Computed values

CaAl2Si2-type BaCd2As2 (space group P-3m1) by MACE-MPA-0 (machine-learned potential) → average volume per atom 28.3 Å³/atom
SnGeSi4 (space group I-4m2), 1 + 1 superlattice by rSCAN → average volume per atom 22.8 Å³/atom
MnFeCo2Pd2Ni2 (space group Pmmm), 2 + 2 superlattice by SevenNet-l3i5 (machine-learned potential) → average volume per atom 12.5 Å³/atom
CsCl-type cesium iodide by AM05 → average electron effective mass 0.29 m₀ [lab value: electron mass 0.96 m_e (CsCl type, polaron mass)]
molybdenum(IV) sulfide, two-dimensional crystal by DFT-LDA → EA 4.22 eV
Gd2LaYO6 (space group P3m1), 1 + 1 superlattice by RPBE → largest on-site spin moment 6.947 μ_B
Cd2SeTe (space group P-4m2) by GW (G₀W₀@PBEsol) → calculated band-gap energy 1.05 eV
AuAgIn2 (space group Pmma) by LAK (remark: doubtful: it includes the strain energy of another functional's geometry) → heat of formation -0.02 eV per atom
TaVNb2C2N2 (space group Pm), 2 + 2 superlattice by LAK → density of states within about 0.4 eV of the Fermi energy 0.557 states/eV per atom
ideal beta-cristobalite GeO2 (space group Fd-3m) by DFT (PBEsol) (remark: doubtful) → hole eff. mass (directional harmonic avg.) 1.914 m₀
MoSe2, sheet, two layers, turned 180°, Se over Mo by HSE06@PBE → EA 3.63 eV
Pt (space group I4/mmm) by DFT (PBE) → average volume per atom 15.8 Å³/atom [lab value: Pt (Fm-3m): volume 15.09 Å³/atom (diffraction)]
Fe2SeTe (space group P-6m2) by RPBE (remark: doubtful: it includes the strain energy of another functional's geometry) → heat of formation 0.08 eV per atom
Li2NaSi (space group I4/mmm) by PBE+D3 (remark: doubtful: it includes the strain energy of another functional's geometry) → heat of formation -0.10 eV per atom
CdSc2Se4, two-dimensional crystal, two layers, parallel, Se over a deeper Se by PBE+D3(BJ) → calculated Eg^dir 1.394 eV
CdNiS2 (space group P3m1) by DFT (r2SCAN) → magnetic moment per atom 0.43 Bohr magnetons per atom
zinc-blende aluminum nitride by DFT (PBEsol) → average electron effective mass 0.37 m₀
ScSbTe3, sheet, two layers, turned 180°, Te over Te by DFT-LDA (remark: doubtful) → IP 3.68 eV
Li4In2SbAs (space group P4/mmm), 1 + 1 superlattice by PBE+D3 (remark: doubtful) → density of states within about 0.4 eV of the Fermi energy 0.279 states/eV per atom
AgInS2 (space group P-4m2) by DFT-LDA → heat of formation -0.51 eV per atom
bismuth triselenide, two-dimensional crystal, two layers, parallel, Se over a deeper Se by PBE+D4 → IP 5.57 eV
fcc elemental silver by PET-OMat-S (machine-learned potential) → average volume per atom 17.9 Å³/atom [lab value: volume 16.87 Å³/atom (diffraction)]
SrPd2AsSb (space group I4mm) by DFT (PBEsol) → density of states within about 0.4 eV of the Fermi energy 0.423 states/eV per atom
AgPt (space group Pmmm), 3 + 3 superlattice by DFT (PBEsol) → density of states within about 0.4 eV of the Fermi energy 0.706 states/eV per atom, direction-averaged Drude plasma frequency 5.387 eV, ρ0λ averaged over transport directions 9.265 10⁻¹⁶ Ω m²